Calculated properties

Compound & Space group & Method & Shear modulus [GPa] & Young's modulus [GPa] & experiment \\
\hline
NiAs-type BiPt & - & r²SCAN & 32 & 88 & - \\
B$_{2}$Mo$_{2}$Ta & P4/mbm, No. 127 & r²SCAN & 186 & 461 & - \\
FeSi-type OsSi & - & r²SCAN & 88.1 & 234 & - \\
Ba$_{3}$NiO$_{4}$ & R$\bar{3}$c, No. 167 & r²SCAN & 36 & 94 & - \\
CaO$_{6}$Pt$_{3}$ & Cmmm, No. 65 & r²SCAN & 73 & 195 & - \\
Fe$_{7}$Ta$_{6}$ μ phase & - & r²SCAN & 103 & 261 & Young's modulus 269 GPa (nanoindentation) \\
N$_{3}$Na$_{3}$W & Cc, No. 9 & r²SCAN & 31 & 79 & - \\
RbSn3 & P63/mmc & r²SCAN & 6 & 16 & - \\